Simulation summary

## SrMgZn2Ge2 (P-3m1)
PET-OMAD-S (machine-learned potential) results
atomic volume: 20.1 Å^3/atom

## CdHg2S2Se (Cmc21)
Stillinger-Weber (force field) results
atomic volume: 26.0 Å^3/atom

## Al4AsP3 (P3m1)
r2SCAN+D3(BJ) results
atomic volume: 20.9 Å^3/atom

## Ag2Al (Cmc21)
DFT-HSE06 results
atomic volume: 17.2 Å^3/atom

## ZrTiTa4Mo6 (C2/m)
EAM (force field) results
atomic volume: 16.9 Å^3/atom

## Sn3SSe5 (P3m1)
rVV10 results
atomic volume: 26.4 Å^3/atom

## GaAl2BP4 (P3m1)
GFN1-xTB (tight binding) results
atomic volume: 19.4 Å^3/atom

## CoAlGe (P4/nmm), biaxial ε∥ = -1%, (110) plane
r2SCAN+rVV10 results
atomic volume: 13.8 Å^3/atom

## ZnSiN2 (R-3m)
PET-OMat-S (machine-learned potential) results
atomic volume: 8.8 Å^3/atom

## KZrF5 (Immm)
SevenNet-0 (machine-learned potential) results
atomic volume: 21.3 Å^3/atom
expt.: KZrF5 (P-1): volume = 13.64 Å³/atom (293 K, diffraction)

## MgSn5 (R32)
DFT-PBEsol results
atomic volume: 25.4 Å^3/atom

## CsInBr2 (R-3m), biaxial ε∥ = +2.25%, (0001) plane
DFT-PBEsol results
atomic volume: 40.5 Å^3/atom

## Y2O2BrI (P4mm)
HSE06+D3(BJ) results
atomic volume: 20.9 Å^3/atom

## MgYNi2Si2 (P-3m1)
DFT (LDA) results
atomic volume: 14.9 Å^3/atom

## CeHg (Pm-3m)
DFT-PBEsol results
atomic volume: 26.3 Å^3/atom
expt.: volume = 27.61 Å³/atom (diffraction)

## W4SiC2P (P-6m2)
PET-OMAD-S (machine-learned potential) results
atomic volume: 12.6 Å^3/atom